Within B3LYP, SnGe3Se2Te2 (R3m) is found to have a calculated widest band gap in the vicinity of the Fermi level of 1.263 eV and a calculated gap between the highest occupied and lowest unoccupied levels of 1.263 eV.

A neutral Cl vacancy (site 1 of 3) in KNa4Cl5 (C2/m) (30-atom cell) was studied in GGA-PBE (remark: doubtful: it relaxed to a cell whose proportions differ from the given one's by over 8%), where its calculated widest band gap in the vicinity of the Fermi level equals 3.744 eV and its calculated gap between the highest occupied and lowest unoccupied levels equals 0.019 eV.

Within GGA-PBE, MoWSTe$_{3}$ (P3m1) is found to have a calculated widest band gap in the vicinity of the Fermi level of 0.441 eV and a calculated gap between the highest occupied and lowest unoccupied levels of 0.441 eV.

Within HSEsol, a neutral tellurium-site vacancy in Zn$_{5}$S$_{3}$Te$_{2}$ (C2) (40-atom host supercell) is found to have a calculated widest band gap in the vicinity of the Fermi level of 2.556 eV and a calculated gap between the highest occupied and lowest unoccupied levels of 2.556 eV.

ZnCdSe$_{2}$ (P$\bar{4}$m2) was studied in vdW-DF2, where its calculated widest band gap in the vicinity of the Fermi level equals 0.868 eV and its calculated gap between the highest occupied and lowest unoccupied levels equals 0.868 eV. Measurements on ZnCdSe2 (alloy, F-43m) find a band gap of 2.1 eV (experimental value quoted from Adachi's 2009 compilation).

MgZn2O3 (P3m1) (under +0.75% of biaxial strain in the (0001) plane ({111} on the underlying cubic axes)) was studied in r2SCAN+D4, where its calculated widest band gap in the vicinity of the Fermi level equals 1.669 eV and its calculated gap between the highest occupied and lowest unoccupied levels equals 1.669 eV. When MgZn2O3 (alloy, P63mc) is measured, the band gap is 3.99 eV (film, optical transmission).

Within revPBE, zinc chromite (ZnCr$_{2}$O$_{4}$) (I4$_{1}$/amd) is found to have a calculated widest band gap in the vicinity of the Fermi level of 1.442 eV and a calculated gap between the highest occupied and lowest unoccupied levels of 1.442 eV.

A freestanding sheet of BiSbSTe$_{2}$ was studied in GGA-PBEsol, where its calculated widest band gap in the vicinity of the Fermi level equals 0.736 eV and its calculated gap between the highest occupied and lowest unoccupied levels equals 0.736 eV.

Silicon-site gallium in β-silicon nitride (1 of 12 replaced) was studied in HSEsol, where its calculated widest band gap in the vicinity of the Fermi level equals 5.042 eV and its calculated gap between the highest occupied and lowest unoccupied levels equals 0.000 eV. In experiments on undoped Si3N4 (amorphous), the band gap is 5.0 eV (298 K).

Within r²SCAN, Bi substituting for S (site 4 of 8) in CdZn3S4 (P3m1) (4.17% Bi) (remark: doubtful: the moment doesn't fit the electron count, so bands are partly filled on this k-mesh) is found to have a calculated widest band gap in the vicinity of the Fermi level of 0.858 eV and a calculated gap between the highest occupied and lowest unoccupied levels of 0.000 eV. In the lab, Cd0.25Zn0.75S (alloy, P63mc) shows a band gap of 3.2 eV (film, optical absorption).

Within GGA-PBE, SiGe (Pm) is found to have a calculated widest band gap in the vicinity of the Fermi level of 0.492 eV and a calculated gap between the highest occupied and lowest unoccupied levels of 0.492 eV. Measurements on Si0.5Ge0.5 (alloy, amorphous) find an optical gap of 1.45 eV (film, hydrogenated a-Si,Ge:H, about 50 at.% Ge, glow discharge, Tauc plot).

A neutral zinc-on-magnesium antisite (site 2 of 3) in ZnMg$_{3}$O$_{4}$ (Pm) (32-atom host supercell) was studied in HSE06@PBE, where its calculated widest band gap in the vicinity of the Fermi level equals 4.209 eV and its calculated gap between the highest occupied and lowest unoccupied levels equals 4.209 eV.